First-principles data

TiZrSe2Te2, Sc_Zr center in a sheet, 1 in 12 by LDA (remark: doubtful) => electron work function 5.02 eV
HfSe3, neutral Hf vacancy in a sheet, 32-atom cell by HSE06 (remark: doubtful) => electron work function 5.77 eV
InRh2U2(100) slab [P4/mbm, tetragonal], 7.5 Å film by PBEsol => electron work function 3.28 eV
CoRu3Sc4(100) slab [I4/mmm, tetragonal], 8.9 Å film by r²SCAN+rVV10 => electron work function 4.08 eV
HfLa3Sb5 [P6_3/mcm, hexagonal], neutral Sb_Hf center, 36-atom cell, from the pure elements by HSE06 (remark: doubtful: it includes the strain energy of another functional's geometry) => defect formation enthalpy ΔHf 3.08 eV
ordered ZnS0.75Te0.25 [P-4m2, tetragonal], neutral V_S center (site 2 of 2), 32-atom cell by PBEsol => mean radial shift ⟨Δr⟩ of the defect's first neighbours (negative if inward) -0.100 Å, greatest distance moved by any host atom 0.636 Å
D024 Pt3Ti [P6_3/mmc, hexagonal], Mg_Ti center (site 2 of 2), 1 in 12 by MACE-MPA-0 (machine-learned potential) => energy of substitution 0.55 eV
Al5Ni4Ti [P4/mmm, tetragonal], Zn_Ni center (site 2 of 2), 1 in 16 by r²SCAN+rVV10 => near-Fermi-level density of states (DOS, window half-width ≈ 0.4 eV) 0.453 states/eV per atom
Zn5Pd6Hf [Cmmm, orthorhombic], neutral Hf_Zn center (site 1 of 3), 36-atom cell by r²SCAN => mean radial shift ⟨Δr⟩ of the defect's first neighbours (negative if inward) 0.036 Å, greatest distance moved by any host atom 0.086 Å
Pt2BaAs [I-42d, tetragonal] by PET-OMAD-S (machine-learned potential) => E_f -0.69 eV/atom
WHf11O3 [P1, triclinic], far pair by PBEsol => near-Fermi-level density of states (DOS, window half-width ≈ 0.4 eV) 0.660 states/eV per atom, pairwise interaction energy ΔE_int (positive = repulsive) -0.032 eV
Au8Ti [I4/mmm, tetragonal], neutral V_Au center (next to 10 Au and 2 Ti), 27-atom cell, Au-rich by SOGGA11 (remark: doubtful: it includes the strain energy of another functional's geometry) => defect formation enthalpy ΔHf 0.85 eV
NbTa4C4 [I4/m, tetragonal] by r²SCAN => volume 12.2 A^3/atom
chromium gallium carbide MAX phase, Re_Cr center, 1 in 16 by HSEsol => near-Fermi-level density of states (DOS, window half-width ≈ 0.4 eV) 0.226 states/eV per atom, spin polarization near the Fermi level 20.82 %, total spin magnetic moment of the cell 34.7 Bohr magnetons, max. atomic spin moment ms 2.530 Bohr magnetons
Ga2Si2O7 [P2_1/c, monoclinic] by GW (G0W0 from r²SCAN) => calculated E_gap 6.69 eV
KBr (potassium bromide) [R3m, rhombohedral] by r²SCAN => C44 10.01 GPa, Poisson's ratio (Voigt–Reuss–Hill average) 0.284, speed of sound (longitudinal, polycrystalline) 3.095 km/s, vt (polycrystal) 1.701 km/s, Debye temperature from elastic wave velocities 170.5 K; vs measured: KBr (Fm-3m): transverse speed of sound = 1.695 km/s (isotropic speed), Debye temperature = 173 K (0 K); KBr (NaCl structure, Fm-3m): longitudinal speed of sound = 3.032 km/s (polycrystal, derived from elastic constants and density, VRH average); KBr (rocksalt, Fm-3m): Poisson's ratio = 0.3